First-principles data

HSE06 run on BiIrTi6 in Pm-3, 3 GPa finished: electronic density of states near the Fermi level (within about 0.2 eV) = 0.470 states/eV per atom
TM run on VHfS3Te in P3m1 finished: electronic density of states near the Fermi level (within about 0.2 eV) = 0.487 states/eV per atom, electron spin polarization in an energy window around E_F = 73.56 %, highest spin moment of any atom = 1.299 μ_B
r2SCAN run on Zn4Pd3CuBa2 in C222 finished: electronic density of states near the Fermi level (within about 0.2 eV) = 0.441 states/eV per atom
PBEsol run on Ni4Mo in I4/m, -1.5% uniaxial strain parallel to [110] finished: electronic density of states near the Fermi level (within about 0.2 eV) = 1.033 states/eV per atom, elastic strain energy = 1.987 meV/atom, uniaxial tensile stress (negative in compression) = -3.505 GPa
HSE06 run on Al2Au2Ni2ZrHf in P3m1 finished: electronic density of states near the Fermi level (within about 0.2 eV) = 0.344 states/eV per atom
LDA run on A15 PtCr3 finished: electronic density of states near the Fermi level (within about 0.2 eV) = 1.348 states/eV per atom
rVV10 run on GeSeTe in Immm, at 3 GPa finished: electronic density of states near the Fermi level (within about 0.2 eV) = 0.395 states/eV per atom
PBEsol run on Ni2Cr3 in P4/mmm (remark: doubtful) finished: electronic density of states near the Fermi level (within about 0.2 eV) = 1.244 states/eV per atom, electron spin polarization in an energy window around E_F = -11.10 %, highest spin moment of any atom = 2.123 μ_B, magnetocrystalline anisotropy energy (MAE, easy axis positive) = 0.017 meV/atom, MAE density (easy axis if positive) = 0.243 MJ/m³, orbital magnetic moment of the most magnetic element = -0.003 μ_B
LDA run on Ga6AuCa in P4/mmm, 20 GPa finished: electronic density of states near the Fermi level (within about 0.2 eV) = 0.149 states/eV per atom
PBEsol run on SnCdPbTe3 in P3m1, (0001)-plane biaxial strain: +1.2% finished: electronic density of states near the Fermi level (within about 0.2 eV) = 0.080 states/eV per atom, elastic strain energy = 1.607 meV/atom, mean biaxial stress (tension positive) = 0.713 GPa
MN15-L run on PdCo in R-3m, 12 GPa finished: electronic density of states near the Fermi level (within about 0.2 eV) = 0.844 states/eV per atom, average electron speed at the Fermi level = 4.317 10⁵ m/s, electron spin polarization in an energy window around E_F = -74.83 %, highest spin moment of any atom = 2.162 μ_B; vs experiment: Co0.5Pd0.5 (alloy, Fm-3m) at ambient pressure: ordered moment = 1.97 μB (for Co, magnetic diffuse neutron scattering)
HSE06 run on Gd2Pd6In in P-3m1, -0.75% uniaxial strain along [0001] (remark: doubtful) finished: electronic density of states near the Fermi level (within about 0.2 eV) = 0.278 states/eV per atom
TM run on AuAgPd2In2 in P3m1, +2% biaxial strain in the (0001) plane finished: electronic density of states near the Fermi level (within about 0.2 eV) = 0.384 states/eV per atom
r2SCAN run on Co2Fe3Pd2 in Cm, at the lattice parameters of Mn2Fe3Co2 finished: electronic density of states near the Fermi level (within about 0.2 eV) = 0.669 states/eV per atom, electron spin polarization in an energy window around E_F = -63.04 %, highest spin moment of any atom = 3.014 μ_B
rMS-RPBEl run on L12 Pt3Ti, +1% strain along [001], no Poisson relaxation (remark: doubtful) finished: electronic density of states near the Fermi level (within about 0.2 eV) = 0.362 states/eV per atom, average electron speed at the Fermi level = 2.847 10⁵ m/s
r2SCAN run on Zr6Hf2ON in Fm-3m, +1% uniaxial strain parallel to [110] finished: electronic density of states near the Fermi level (within about 0.2 eV) = 0.777 states/eV per atom, elastic strain energy = 1.110 meV/atom, uniaxial tensile stress (negative in compression) = 1.936 GPa
HSE06 run on Ni2Li7 in P-31m, at the lattice parameters of Li7Au2 finished: electronic density of states near the Fermi level (within about 0.2 eV) = 0.378 states/eV per atom
HSEsol run on SnIn2Ag4Sb in Pm finished: electronic density of states near the Fermi level (within about 0.2 eV) = 0.330 states/eV per atom
MS0 run on CuRh2Zr3 in P4/mmm finished: electronic density of states near the Fermi level (within about 0.2 eV) = 0.742 states/eV per atom
r²SCAN+rVV10 run on PtS2F2 in C2/m finished: electronic density of states near the Fermi level (within about 0.2 eV) = 0.445 states/eV per atom
r2SCAN run on RhRuMnGe in F-43m, -3% biaxial strain parallel to (001), zero out-of-plane strain finished: electronic density of states near the Fermi level (within about 0.2 eV) = 0.508 states/eV per atom, average electron speed at the Fermi level = 2.759 10⁵ m/s, electron spin polarization in an energy window around E_F = 90.59 %, highest spin moment of any atom = 3.477 μ_B, elastic strain energy = 41.61 meV/atom, mean biaxial stress (tension positive) = -17.26 GPa
N12 run on PtTi3 in Cmcm finished: electronic density of states near the Fermi level (within about 0.2 eV) = 1.161 states/eV per atom
LAK run on PbFe6Si in R-3m finished: electronic density of states near the Fermi level (within about 0.2 eV) = 0.529 states/eV per atom, electron spin polarization in an energy window around E_F = -45.79 %, highest spin moment of any atom = 2.928 μ_B
PBEsol run on Fe2MnSi in Fm-3m, (001)-plane biaxial strain: -2% finished: electronic density of states near the Fermi level (within about 0.2 eV) = 0.844 states/eV per atom, average electron speed at the Fermi level = 1.405 10⁵ m/s, electron spin polarization in an energy window around E_F = 95.92 %, highest spin moment of any atom = 2.356 μ_B, magnetocrystalline anisotropy energy (MAE, easy axis positive) = -0.012 meV/atom, MAE density (easy axis if positive) = -0.185 MJ/m³